Crystal	Symmetry	System	Method	Remark	Cell volume per atom [Å^3/atom]	experiment
zinc blende tantalum monocarbide	-	-	PET-OMat-S (machine-learned potential)	-	14.1	TaC (Fm-3m): volume = 11.04 Å³/atom (diffraction)
KCdSb	P4/nmm	-1% biaxial strain in the (001) plane	DFT (PBEsol)	-	30.8	-
ordered In0.5Al0.5Sb	R3m, No. 160	-	DFT (PBE)	-	33.2	-
Al1 Ga1 In2 O6	R3, No. 146	-	DFT (PBE)	-	11.0	-
TiPdSi2	P21/m	+2.4% biaxial strain in the (100) plane	DFT (LDA)	-	14.7	-
Hg1 Se1 Sn2 Te2	P3m1, No. 156	-	DFT (PBE)	-	29.8	-
Hg1 Te6 Zn5	Pm, No. 6	-	PET-OMat-S (machine-learned potential)	-	30.7	-
Ta1 W7	Cmmm, No. 65	-	MACE-MPA-0 (machine-learned potential)	-	16.3	-
Sc2PCl	Fmmm	at 6 GPa	SevenNet-0 (machine-learned potential)	doubtful: it relaxed to a cell whose proportions differ from the given one's by over 8%	18.0	-
Mn2 Ni1 O3	P-3m1, No. 164	-2.4% uniaxial strain along [0001]	DFT (PBEsol)	-	9.6	-
rhombohedral AgBiSe2	R-3m	+1.5% uniaxial strain along [0001]	DFT (PBE)	-	25.4	unstrained AgBiSe2 (R-3m): volume = 24.77 Å³/atom (diffraction)
stannic oxide	P6222, No. 180	-	rigid-ion Morse (force field)	-	24.0	SnO2 (P42/mnm): volume = 11.92 Å³/atom (diffraction)
LuVIn	Fmm2	-0.75% biaxial strain in the (010) plane	DFT (PBEsol)	-	20.4	-
Ba2 Cd3 Li2 Sn3	Cm, No. 8	-1.5% biaxial strain in the (100) plane	DFT (PBEsol)	doubtful: the k-mesh, or the interpolation on it, may be too coarse	26.5	-
ordered Si0.5Sn0.5	Pmma, No. 51	-	DFT (LDA)	-	26.0	-
GaAlN2	P3m1	+1.5% biaxial strain in the (0001) plane	DFT (PBEsol)	-	11.2	-
barium calcium tungstate	I4/m, No. 87	-4.5% biaxial strain in the (110) plane	DFT (PBEsol)	-	13.8	unstrained Ba2CaWO6 (I4/m): volume = 14.81 Å³/atom (diffraction)
Cr1 N5 Ti2 Zr2	Immm, No. 71	+3% uniaxial strain along [100]	DFT (PBEsol)	-	10.5	-
niobium arsenide	I41md, No. 109	+2.4% uniaxial strain along [001]	TPSS	-	17.9	unstrained NbAs (I41md): volume = 17.39 Å³/atom (diffraction)
Cs2 F6 Ga1 Rb1	Fm-3m, No. 225	-	PET-OMAD-S (machine-learned potential)	-	19.0	-
GeTi3O8	P-4m2	-	GFN1-xTB (tight binding)	doubtful: it relaxed to a cell whose proportions differ from the given one's by over 8%	10.2	-
Pb5 S4 Se2 Zn1	Amm2, No. 38	-	rev-vdW-DF2	-	25.9	-
Ba2BiTaO6	R-3	-	MACE-MPA-0 (machine-learned potential)	-	16.3	-
W3MoS8	P-6m2	+1.2% biaxial strain in the (0001) plane	GFN1-xTB (tight binding)	-	17.5	-
Cd1 O6 Sn2 Zn3	Pmm2, No. 25	at 6 GPa	PBE+D3(BJ)	-	12.4	-
As1 Mg3 P1	Pmm2, No. 25	+3% biaxial strain in the (010) plane	DFT (LDA)	-	23.6	-
Ca1 H4 Mg1	P21/m, No. 11	-1.5% biaxial strain in the (010) plane	DFT (LDA)	doubtful: it relaxed to a cell whose proportions differ from the given one's by over 8%	9.7	-
Al1 In1 N4 Y2	P3m1, No. 156	-	PW91	-	15.8	-
Cu1 H1 O6 V2	R3, No. 146	-	DFT (PBEsol)	-	9.1	-
B2 P1 Sb1	P-4m2, No. 115	-	DFT (PBE)	-	14.7	-
defect chalcopyrite zinc thiogallate	-	-	DFT (r2SCAN)	-	20.9	-
Zn4RhFeO7	P63/mmc	-	PBE+U	-	11.9	-